Simulation summary

compound, space group, system, theory, remark, result, lab value
Ta2Ru2IrCo3, C2/m, +0.75% biaxial strain in the (001) plane, DFT (PBEsol), -, volume 13.3 Å³/atom, -
Re3B, Cmcm, at 3 GPa, PET-OMat-S (machine-learned potential), -, volume 12.5 Å³/atom, Re3B (Cmcm) at ambient pressure: volume = 12.21 Å³/atom (diffraction)
SnGeBi4Te8, -, atomically thin sheet, optB86b-vdW, doubtful, electron affinity 4.98 eV, -
LiPdGa6, P4/mmm, -, MACE-MPA-0 (machine-learned potential), doubtful: it relaxed to a cell whose proportions differ from the given one's by over 8%; without LO-TO splitting, top optical phonon 229 cm-1, -
SnCuO2, -, "sheet, +2.4% uniaxial strain in its plane, at right angles to a shortest lattice vector, other dimensions held", DFT (PBE), -, "uniaxial stress, positive in tension 1.531 N/m", -
Ge3Si2C3, P3m1, -, PET-OMat-S (machine-learned potential), -, energy of formation 1.04 eV/atom, -
In5Ga2P4As3, R3m, -, DFT (PBE), -, volume 26.1 Å³/atom, -
In2Ga2AlP5, Cm, -1% biaxial strain in the (010) plane, DFT (PBEsol), doubtful, mean electron mass 0.37 m_e, -
Al3V3N8, R-3m, -, PET-OMAD-S (machine-learned potential), -, volume 9.6 Å³/atom, -
CdZnV4O8, F-43m, -, DFT (PBE), doubtful: it includes the strain energy of another functional's geometry, energy of formation -1.89 eV/atom, -
molybdenum phosphide (MoP), I41md, -, PET-MAD-S 1.6 (machine-learned potential), -, bulk modulus 193 GPa, "MoP (WC-type hexagonal, P-6m2): bulk modulus = 213 GPa (powder, 300 K, high-pressure synchrotron XRD)"
Janus SnSSe, P3m1, -, PBE+D3(BJ), -, shear modulus (Hill average) 21.67 GPa; Young's modulus (Hill average) 54.04 GPa; elastic constant C12 30.95 GPa; elastic constant C13 15.90 GPa; elastic constant C33 31.71 GPa, -
MgZnSe2, Pmc21, -, MACE-MPA-0 (machine-learned potential), -, energy of formation -0.98 eV/atom, -
wurtzite gallium nitride, -, +1.5% biaxial strain in the (11-20) plane, SCAN, -, "energy relative to the unstrained cell 6.544 meV/atom; mean in-plane stress, positive in tension 5.532 GPa", -
VMnAlC, P3m1, P3m1 order with 33% unlike pairs, r2SCAN meta-GGA, -, theoretical band gap 0.00 eV, -
WMo3Se8, P-6m2, +3% shear strain between [0001] and [11-20], DFT-LDA, -, energy relative to the unstrained cell 1.250 meV/atom; shear stress 0.687 GPa, -